1. CsLi2RhCl6 [#148], under an applied pressure of 6 GPa: r²SCAN V/N 22.4 Å³/atom
2. ordered CuGaSe1.5S0.5 [#5]: HSE V/N 21.3 Å³/atom
3. B11 TiAu [P4/nmm], +2.4% uniaxial strain along [001]: PET-OMat-S (machine-learned potential) V/N 17.2 Å³/atom; vs observed: unstrained TiAu (Pm-3m): volume = 17.23 Å³/atom (diffraction)
4. RuSeF [#156]: r2SCAN+rVV10 V/N 16.2 Å³/atom
5. NbWVC3 [#38]: r²SCAN V/N 10.4 Å³/atom
6. tetrataenite (NiFe): LAK V/N 11.9 Å³/atom; vs observed: volume = 11.49 Å³/atom (diffraction)
7. Pt4SiP [R-3m]: r2SCAN+SOC V/N 15.5 Å³/atom
8. Li2LaScTe4 [#10]: GGA-PBEsol V/N 27.7 Å³/atom